strained cells' stresses (r²SCAN) run on Cu2SiTe3 in #9 finished: P-wave modulus (AMSET input) = 96 GPa
Boltzmann equation in r²SCAN+U run on AlMoO3 in #11 finished: coherence fraction κC/κL at room temperature (r2SCAN+U, BTE) = 0.71 %, mean relative phonon linewidth at room temperature (BTE, r2SCAN+U) = 0.86 %
r²SCAN+rVV10 run on chalcopyrite CdGeAs2 in #122 finished: shear elastic modulus = 31 GPa, Young modulus = 80 GPa [experimental value: shear modulus 29.5 GPa, Young's modulus 74 GPa]
r²SCAN+rVV10 run on Y3CBi in #65 finished: net magnetization = 0.0 μB per atom
r²SCAN+rVV10 run on Ga2BiAs in #115 finished: shear elastic modulus = 33 GPa, Young modulus = 83 GPa
r²SCAN run on Mn2FeAl4 in C2/m finished: ρ = 4.73 g/cm^3, formation energy with respect to competing phases = 34 meV atom⁻¹, E_coh = 3.90 eV per atom, DOS at the Fermi level = 0.45 per eV per atom
r²SCAN run on AgCu2TaS4 in #111 finished: compression modulus = 35 GPa
HSE06 without spin-orbit coupling, averaged at 300 K, over all directions run on orthorhombic ZnSiN2 in #33, carriers: holes finished: average hole effective mass (HSE06, no SOC) = 1.25 mₑ
r²SCAN run on CaRhGa6 in #123 finished: heat of formation = -0.5 eV per atom
r²SCAN run on AuGaSn in #187 finished: ρ = 10.01 g/cm^3, formation energy with respect to competing phases = 126 meV atom⁻¹, E_coh = 3.21 eV per atom, DOS at the Fermi level = 0.39 per eV per atom
r²SCAN+rVV10 run on Ta4SeS in #99 finished: ρ = 12.93 g/cm^3, formation energy with respect to competing phases = 30 meV atom⁻¹, E_coh = 7.14 eV per atom, DOS at the Fermi level = 0.59 per eV per atom
PBEsol run on CrB-type VB(131) surface finished: work function φ = 3.9 eV